Simulation summary

| crystal | space group | system | theory | remark | result | expt. |
|---|---|---|---|---|---|---|
| V2WGe6 | C222 | - | LDA | - | DOS near EF (about ±0.2 eV) 0.479 states/eV per atom | - |
| HfZrTi2O8 | I-4, No. 82 | ε_biax = +1.2% in the (001) plane | MACE-MPA-0 (machine-learned potential) | - | energy relative to the unstrained structure 4.164 meV atom⁻¹; mean biaxial stress (tension positive) 4.924 GPa | - |
| NbWS2Se2 | - | sheet, -0.75% biaxial strain in its plane | PBE | - | DOS near EF (about ±0.2 eV) 0.577 states/eV per atom; energy relative to the unstrained structure 1.141 meV atom⁻¹; average in-plane stress (tensile positive) -0.663 N/m | - |
| LaCuSTe | P21/c, No. 14 | ε_biax = +0.75% in the (010) plane | PBEsol | - | atomic volume 22.8 A^3/atom | unstrained LaCuSTe (P21/c): volume 23.46 Å³/atom (153 K, diffraction) |
| FeCl2 (iron(II) chloride) | R-3m, No. 166 | ε_biax = +1.5% in the (0001) plane | PBEsol | - | calculated VBM–CBM gap 0.00 eV | - |
| Nb4C3Si | P63/mmc | -2% uniaxial strain along [0001] | SevenNet-0 (machine-learned potential) | - | energy relative to the unstrained structure 2.841 meV atom⁻¹; longitudinal stress in uniaxial tension (+) or compression (−) -3.643 GPa | - |
| SnGe7Pb4 | Cm, No. 8 | - | PBE | - | density 6.539 g/cm³; average nearest-neighbor distance ⟨dNN⟩ 2.659 Å; length of lattice vector a 16.31 Å; unit-cell parameter b 4.411 Å; unit-cell parameter c 10.68 Å; interaxial angle β in the conventional cell 105.8 degrees | - |
| YSc2InN4 | R-3m, No. 166 | - | PBEsol | - | enthalpy of formation -1.44 eV atom⁻¹ | - |
| Sr2HfTiO6 | Amm2, No. 38 | - | vdW-DF-cx | - | conduction-band effective mass 1.80 m0 | - |
| Pb4SSeTe2 | P2/m, No. 10 | - | PBEsol | doubtful | conduction-band effective mass 0.13 m0 | - |
| Pb2MgSSe2 | Immm, No. 71 | ε_biax = +3% in the (010) plane | PBE0@PBE | - | calculated direct band gap 2.104 eV | - |
| AgTlSe2 | I-4m2 | on the lattice of AgTlTe2 | r2SCAN | - | DOS near EF (about ±0.2 eV) 0.603 states/eV per atom; average Fermi velocity 4.903 10⁵ m/s | - |
| HfZrSi2O8 | I-4m2 | - | PBEsol | - | calculated VBM–CBM gap 4.77 eV | - |
| InGaAl2P4 | R3m, No. 160 | - | PBE+D3 | - | calculated VBM–CBM gap 1.27 eV | - |
| Fe7PtPd6 | P4/mmm, No. 123 | - | EAM (force field) | - | atomic volume 13.3 A^3/atom | - |
| LiSbTe2 | R3m, No. 160 | - | PBE | - | length of lattice vector a 5.090 Å; unit-cell parameter c 19.75 Å; density 4.315 g/cm³; average nearest-neighbor distance ⟨dNN⟩ 2.822 Å | - |
| Sn6C5Ge | P3m1, No. 156 | - | SevenNet-0 (machine-learned potential) | without LO-TO splitting | highest Γ-point phonon frequency 682 cm-1 | - |
| Li4PH | I41/a, No. 88 | - | HSE06@PBE | - | calculated direct band gap 2.357 eV | - |
| HfTiO4 (hafnium titanate) | Pmc21, No. 26 | - | HSE06 | - | calculated direct band gap 4.690 eV | - |
| La2Au4AgAl | R-3m, No. 166 | - | PBE | - | DOS near EF (about ±0.2 eV) 0.502 states/eV per atom | - |
| CoNi2TeO6 | R3, No. 146 | ε_biax = +3% in the (0001) plane | PBE | - | calculated VBM–CBM gap 0.00 eV | - |
| Cr2Tl | I4/mmm, No. 139 | - | PET-MAD-S 1.6 (machine-learned potential) | - | lowest zone-centre optic mode frequency (negative when imaginary) 70.93 cm-1 | - |
| Ca3Ag3As2P | P3, No. 143 | - | AM05 | doubtful: it includes the strain energy of another functional's geometry | enthalpy of formation -0.82 eV atom⁻¹ | - |
| CaGa2P2 | P63/mmc, No. 194 | ε_biax = +1.6% in the (0001) plane | PBE | without LO-TO splitting | highest Γ-point phonon frequency 305 cm-1 | - |